Calculated properties

formula & space group & functional & result & expt. \\
\hline
Tl2F3 & C2/m & derived from HSE06, and from the study of self-trapping (r2SCAN, with the carrier's self-interaction removed), with any spin-orbit correction & calculated separation of the self-trapped hole level from the CBM (any SOC correction included in the gap) 0.43 eV & - \\
Al2GaFe5 & #139 & OFR2 & ρ 7.36 g cm⁻³; D(E_F) 0.86 per eV per atom & - \\
C5H4O3N2S2 & #2 & r2SCAN+rVV10 & atomic volume 10.7 A^3/atom & volume 11.38 Å³/atom (293 K, diffraction) \\
Sn4Ca3SrO12 (100) surface & #6 & r²SCAN & E_surf 1.42 J m-2 & - \\